Simulation summary

At the DFT (PBEsol) level, cubic scandium nitride (0 0 1) (slab thickness = 6.8 Å) (remark: doubtful: the gap is so narrow that the bands may be crossed or inverted) shows a calculated band gap Eg of 0.12 eV. In the lab, bulk ScN (rock salt, Fm-3m) shows a band gap of 1.2 eV (ARPES).
According to PW91, α-quartz germanium dioxide (P3_121) has a calculated band gap Eg of 3.47 eV. Experiment gives it a band gap of 6.6 eV (hexagonal, quartz type).
At the DFT (PBEsol) level, ZrTiO4 (Pmn21) shows a calculated band gap Eg of 3.33 eV. As measured, ZrTiO4 (alloy, Pbcn) has a band gap of 3.65 eV (diffuse reflectance at room temperature).
At the PBEsol0 level, tetragonal zirconium oxysulfide (1 0 0) (slab thickness = 14.4 Å) shows a calculated band gap Eg of 2.78 eV.
According to DFT (r2SCAN), LaSO (1 1 0) (Cmce) (slab thickness = 8.0 Å) has a calculated band gap Eg of 2.29 eV. As measured, LaSO (Cmce) has an optical gap of 2.56 eV (the onset of absorption within the sulphur pairs, at an unstated temperature, by diffuse reflectance, on a powder).
At the WC level, WC-type molybdenum phosphide (11-20) (slab thickness = 9.6 Å) shows a calculated band gap Eg of 0.00 eV. Measurements on bulk MoP (P-6m2) find a band gap of 0 eV (a metal, no gap).
At the HSE06@PBE level, ordered In0.625Ga0.125Al0.25N (Pm) shows a calculated band gap Eg of 1.49 eV.
According to PBE+D3, AgP2 (P21/c) has a calculated band gap Eg of 0.62 eV.
According to DFT (PBE), the (11-20) surface of PtCoO2 (R-3m) (8.4 Å film) has a calculated band gap Eg of 0.00 eV. Measurements on bulk PtCoO2 (delafossite 3R, R-3m) find a band gap of 0 eV (metallic, no gap).
At the DFT (PBE) level, WMo5 (1 0 0) (P2/m) (slab thickness = 8.2 Å) shows a calculated band gap Eg of 0.00 eV.
At the DFT (LDA) level, a thin (001)-oriented layer of VW2 (≈13-Å-thick layer, film plane {110} in the underlying cubic frame, outermost W exchanged for Re) shows a calculated band gap Eg of 0.00 eV.
According to hybrid DFT (HSE06), ordered In0.5Al0.5P0.5As0.5 (R3m) has a calculated band gap Eg of 2.14 eV.
At the DFT (PBEsol) level, a two-dimensional (2D) nanosheet of ordered W0.5Mo0.5O3 (Pmc2_1) (2 monolayers) shows a calculated band gap Eg of 0.47 eV.
At the HSE03 level, ordered Sc0.75In0.25N (1 0 0) (I4/mmm) (slab thickness = 6.8 Å) shows a calculated band gap Eg of 2.07 eV.
According to HSE06@PBE, a two-dimensional (2D) nanosheet of Pb2SnO3 (P2_1/m) (1L nanosheet) has a calculated band gap Eg of 3.22 eV.
According to PBE+D3(BJ), chalcopyrite MgSiN2 (I-42d) has a calculated band gap Eg of 3.53 eV. When MgSiN2 (Pna21) is measured, the band gap is 5.6 eV (X-ray emission and absorption).
According to revPBE, t-zirconia (1 0 0) (slab thickness = 9.0 Å) has a calculated band gap Eg of 3.09 eV. When bulk ZrO2 (tetragonal, P42/nmc) is measured, the band gap is 5.8 eV.
At the DFT (PBE) level, InAlO3 (Cm) shows a calculated band gap Eg of 1.91 eV.
At the HSE06@PBE level, R-niobium pentoxide (1 0 0) (slab thickness = 6.4 Å) shows a calculated band gap Eg of 3.91 eV. When bulk Nb2O5 (phase not stated) is measured, the band gap is 3.49 eV.
According to RPBE, Sn2Si3CGe4 (Cm) has a calculated band gap Eg of 0.00 eV.
According to AM05, ordered Hf0.5Ti0.5GeSi (1 1 0) (F222) (slab thickness = 4.4 Å) has a calculated band gap Eg of 0.00 eV.
According to HSE06@PBE, ordered InSe0.5S0.5 (Pmn2_1) has a calculated band gap Eg of 1.15 eV.
At the HSE06@PBE level, wurtzite zinc sulfide (11-20) (P6_3mc) (slab thickness = 5.8 Å) shows a calculated band gap Eg of 3.92 eV. In the lab, bulk ZnS (2H, P63mc) shows a band gap of 3.91 eV (2 K, gap at Gamma).
At the DFT (LDA) level, the (110) surface of rock-salt MgSe (Fm-3m) (5.8 Å film) shows a calculated band gap Eg of 0.00 eV. Experimentally, bulk MgSe (zincblende, F-43m) has a band gap of 4.0 eV.
According to HSE06@PBE, cubic cesium tin bromide (Pm-3m) has a calculated band gap Eg of 0.88 eV.
At the PBE+D3(BJ) level, a two-dimensional (2D) nanosheet of ordered In0.75Ga0.25Se (P2_1/m) (1L nanosheet) shows a calculated band gap Eg of 1.59 eV.
According to DFT (PBE), ordered Sn0.25Si0.5Ge0.25 (Fmm2) has a calculated band gap Eg of 0.00 eV.
At the DFT (PBEsol) level, a sheet of Si3H (with Br for the outermost H) shows a calculated band gap Eg of 0.75 eV.
At the HSE06@PBE level, α-cadmium sulfate (1 0 0) (slab thickness = 13.0 Å) shows a calculated band gap Eg of 4.90 eV.
According to DFT (r2SCAN), a sheet of B4N3P (R-3m) (1 layer) has a calculated band gap Eg of 3.65 eV.
At the optB88-vdW level, O1-cobalt dioxide shows a calculated band gap Eg of 0.00 eV.
According to HSE06@PBE, zinc blende Si0.5Sn0.5 (1 1 0) (10.7-Å-thick slab passivated with hydrogen) has a calculated band gap Eg of 1.52 eV.